{"compound": "Dy3Pt5Ga6", "space_group": "Immm", "method": "r²SCAN", "V/N [A^3/atom]": 18}
{"compound": "Mg2HgCdSe4", "space_group": "I-42m", "method": "r2SCAN+rVV10", "V/N [A^3/atom]": 27}
{"compound": "Rb2CuTaS4", "space_group": "Fddd", "method": "HSEsol", "V/N [A^3/atom]": 28, "lab value": "volume = 28.19 Å³/atom (diffraction)"}
{"compound": "LiScO2", "space_group": "R-3m", "method": "r²SCAN", "V/N [A^3/atom]": 10}